DFT results

Crystal, Space group, Case, Functional, Remark, Calculated smallest direct gap [eV], experiment
SSe3SnZr, "P3m1, trigonal", pressure: 1.5 GPa, mTASK, -, 1.828, -
3R-S2W, -, [1-100] axis strained uniaxially by -2.4%, GFN1-xTB (tight binding), doubtful: it relaxed to a cell whose proportions differ from the given one's by over 8%, 2.069, "unstrained S2W (3R, R3m): smallest direct gap 2.06 eV (77 K, A exciton transition energy, exciton binding not added)"
magnesium zinc fluoride MgZn2F6, "P-31m, trigonal", -, HSE06, -, 7.367, -
ordered Na1.5Li0.5SrO2, "Cm, monoclinic", +1% isotropic strain within the (100) plane, LDA, -, 2.792, -
copper gallium iodide CuGaI4, "I-4, tetragonal", pressure: 2 GPa, HSE06, -, 2.949, -
HfSeH2, Pmn21, -, HSE06, -, 0.828, -
MgHg3ZnTe5, R3m, at 6 GPa, HISS, -, 1.244, -
ordered Mg0.5Zn0.5O, "P4/mmm, tetragonal", "+1% [110] uniaxial strain, lateral dimensions fixed", SCAN+rVV10, -, 3.569, "Mg0.5Zn0.5O (alloy, P63mc): band gap 4.5 eV (film)"
GaSSeTl, "C2/m, monoclinic", -, rVV10, doubtful: the gap is so narrow that the bands may be crossed or inverted, 0.474, -
CsAgS, P63/mmc, -, r2SCAN, -, 0.920, -
ordered ZnS0.25Se0.5Te0.25, "R3m, rhombohedral", -, r2SCAN0, -, 2.349, -
copper indium tin telluride CuInSnTe4, "I-4, tetragonal", -, evGW@r2SCAN, -, 1.249, -
AlCOY, "R-3m, rhombohedral", -, r2SCAN, -, 1.423, -
magnesium vanadium oxide Mg3V2O8, "Cmce, orthorhombic", +0.5% isotropic strain within the (001) plane, DD-RSH-CAM, -, 6.983, "unstrained Mg3V2O8 (Cmce): optical gap 3.85 eV (fundamental absorption boundary, optical absorption)"
Y2ScGaN4, Pmmm, -, vdW-DF3-opt1, -, 0.429, -
ordered Sc0.25Al0.75N, "Pm, monoclinic", "under biaxial strain of +3% in the (100) plane, other dimensions fixed", LDA, -, 3.204, -